Calculated properties

With MEAM (force field), we obtain for monoclinic MnFe$_{2}$Co intermetallic (C2/m) (-2.4% uniaxial deformation along [100]) an average volume per atom of 12 Å³/atom.

Calculations on cubic zirconium nitride Zr$_{3}$N$_{4}$ (Fd$\bar{3}$m) with PET-MAD-S 1.6 (machine-learned potential) yield an average volume per atom of 14 Å³/atom. Experimentally, Zr3N4 (I-43d) has a volume of 10.94 Å³/atom (diffraction).

With DFT-r2SCAN, we obtain for monoclinic ordered Sn$_{0.25}$Si$_{0.25}$Ge$_{0.5}$ (Pm) an average volume per atom of 25 Å³/atom.

With DFT-PBEsol, we obtain for FeIr (R-3m) (-1.5% biaxial strain in the (0001) plane) an average volume per atom of 13 Å³/atom.

With DFT (LDA), we obtain for InGaBi2 (P4/mmm) an average volume per atom of 26 Å³/atom.

With DFT-PBEsol, we obtain for TaCo7 (P4/mmm) an average volume per atom of 11 Å³/atom.

With PET-MAD-S 1.6 (machine-learned potential), we obtain for tetragonal ZnBe$_{3}$S$_{2}$Se$_{2}$ (I4/mmm) an average volume per atom of 15 Å³/atom.

With MS2, we obtain for monoclinic Zr$_{2}$HfSiO$_{8}$ (C2/m) (-1% uniaxial deformation along [100]) an average volume per atom of 11 Å³/atom.

Calculations on tetragonal ordered In$_{0.5}$Ga$_{0.25}$Al$_{0.25}$P (P$\bar{4}$m2) ((001) plane strained biaxially by +1%) with PET-OMat-S (machine-learned potential) yield an average volume per atom of 24 Å³/atom.

Calculations on rhombohedral calcium zinc oxide CaZnO$_{2}$ (R3m) with DFT-r2SCAN yield an average volume per atom of 15 Å³/atom.

Calculations on monoclinic tantalum niobium titanium carbide Ta$_{2}$Nb$_{3}$TiC$_{6}$ (Pm) (-3.6% uniaxial deformation along [010]) with DFT-PBEsol yield an average volume per atom of 11 Å³/atom.

Calculations on orthorhombic gallium vanadium oxide GaVO$_{4}$ (Cmmm) (pressurized to 15 GPa) with DFT-PBEsol yield an average volume per atom of 9 Å³/atom.

Calculations on monoclinic CPb$_{3}$ (Pm) (-3.6% uniaxial deformation along [100]) with DFT-PBEsol yield an average volume per atom of 28 Å³/atom.

Calculations on tetragonal BaO$_{2}$ (I4/mmm) with DFT-r2SCAN yield an average volume per atom of 17 Å³/atom. Measurements on BaO2 (I4/mmm) find a volume of 16.33 Å³/atom (diffraction).

With PET-MAD-S 1.6 (machine-learned potential), we obtain for trigonal SnSi$_{5}$C$_{3}$Ge$_{3}$ (P3m1) (-0.5% uniaxial deformation along [0001]) an average volume per atom of 16 Å³/atom.

Calculations on chalcopyrite GaAgTe$_{2}$ with DFT-PBEsol yield an average volume per atom of 31 Å³/atom. Experiment gives it a volume of 29.51 Å³/atom (diffraction).

Calculations on Sr2ZnMoO6 (Fm-3m) with DFT-PBEsol yield an average volume per atom of 12 Å³/atom. Experimentally, Sr2ZnMoO6 (I4/m) has a volume of 12.46 Å³/atom (diffraction).

Calculations on monoclinic B$_{4}$As$_{3}$Sb (Cm) ((001) plane strained biaxially by -1%) with GFN1-xTB (tight binding) yield an average volume per atom of 14 Å³/atom.

With MACE-MPA-0 (machine-learned potential), we obtain for tetragonal calcium scandium niobium oxide Ca$_{2}$ScNbO$_{6}$ (P4/mmm) (pressurized to 1.5 GPa) an average volume per atom of 13 Å³/atom.

With DFT-PBEsol, we obtain for KAlMo2O8 (P-3m1) (at 3 GPa) an average volume per atom of 15 Å³/atom.

Calculations on Mn2NiAuSb2 (R3m) (-1% biaxial strain in the (0001) plane) with PET-OMat-S (machine-learned potential) yield an average volume per atom of 20 Å³/atom.

With MACE-MPA-0 (machine-learned potential), we obtain for rhombohedral Mg$_{2}$Pb$_{3}$S$_{4}$Se (R3m) an average volume per atom of 24 Å³/atom.

With DFT-r2SCAN, we obtain for tetragonal sodium bismuth titanium oxide NaBiTi$_{2}$O$_{6}$ (P4mm) an average volume per atom of 13 Å³/atom.

With MACE-MPA-0 (machine-learned potential), we obtain for tetragonal TiTaRu$_{2}$ intermetallic (P4/mmm) an average volume per atom of 15 Å³/atom.

With DFT-PBEsol, we obtain for orthorhombic strontium hafnium copper germanide SrHfCu$_{8}$Ge$_{2}$ (Cmmm) ((010) plane strained biaxially by -0.8%) an average volume per atom of 14 Å³/atom.

Calculations on tetragonal lanthanum yttrium indium oxide LaYIn$_{2}$O$_{6}$ (P4/mmm) with DFT-PBEsol yield an average volume per atom of 14 Å³/atom.

Calculations on orthorhombic PdPtGeSi (Pmc2$_{1}$) (-0.8% uniaxial deformation along [001]) with MACE-MPA-0 (machine-learned potential) yield an average volume per atom of 16 Å³/atom.

With rev-vdW-DF2, we obtain for herzenbergite (SnS) an average volume per atom of 25 Å³/atom. In experiments on SnS (Pnma), the volume is 24.54 Å³/atom (diffraction).

Calculations on orthorhombic GeCP$_{2}$H$_{5}$I$_{3}$ (Amm2) with DFT-PBE yield an average volume per atom of 28 Å³/atom.

Calculations on CdCoO2 (P-4m2) with SevenNet-l3i5 (machine-learned potential) (remark: not the ground state) yield an average volume per atom of 14 Å³/atom.

With SevenNet-0 (machine-learned potential), we obtain for tetragonal ordered Hf$_{0.25}$Zr$_{0.75}$O$_{2}$ (P$\bar{4}$2m) an average volume per atom of 12 Å³/atom.

Calculations on rhombohedral NaH$_{6}$TeO$_{6}$F (R3) with DFT-PBE yield an average volume per atom of 10 Å³/atom.